DFT results

[DFT-r2SCAN] Ir2Ni2Cu2AlGa5 (I4mm), at 16 gigapascals: lattice constant a = 4.132 Å, lattice parameter c = 16.91 Å, density = 11.56 g cm⁻³, mean NN distance = 2.477 Å, minimum first-shell coordination distance d_min of Ni = 2.438 Å, maximum first-shell Ni–neighbour separation r_max = 2.922 Å
[TM] RuAgCo (P3m1): mean density of states in a window of roughly ±0.2 eV centred on EF = 0.850 states/eV per atom, spin polarization near the Fermi level = -18.33 %, largest single-site spin moment (m_max) = 1.870 μ_B
[DD-RSH-CAM] C2H6O6 (P21/c): calculated direct band gap = 8.664 eV
[optPBE-vdW] GdPd2Si2 (I4/mmm), -1.5% uniaxial strain parallel to [001]: magnetic moment per atom = 1.40 μB per atom
[DFT-r2SCAN] Fe2CoNiGe8 (Immm): magnetic moment per atom = 0.12 μB per atom
[LAK] potassium niobium oxide (Pm-3m): V/N = 13.3 Å3/atom; vs experiment: KNbO3 (P4mm): volume 12.98 Å³/atom (diffraction)
[EAM (force field)] Co7Ag (Fmm2) (remark: without LO-TO splitting): highest Γ-point phonon frequency = 306 1/cm
[DFT-PBEsol] CoAg6 (R-3m): mean density of states in a window of roughly ±0.2 eV centred on EF = 0.528 states/eV per atom, spin polarization near the Fermi level = -48.73 %, largest single-site spin moment (m_max) = 1.771 μ_B
[SOGGA] Ba3In2As2P2 (Cm), biaxial ε∥ = +0.75%, (001) plane: calculated E_gap = 0.00 eV
[DFT-HSE06] Rb2O8IBr (I-4m2), at 7.5 gigapascals: calculated E_gap = 4.73 eV
[HSE06+D3] ordered AlTe0.5Se0.5 (P63mc): V/N = 28.5 Å3/atom
[DFT-HSE06] Ca2CN2H2 (P-3m1), fixed Sr2CN2H2 cell: electron effective mass m* = 0.90 m0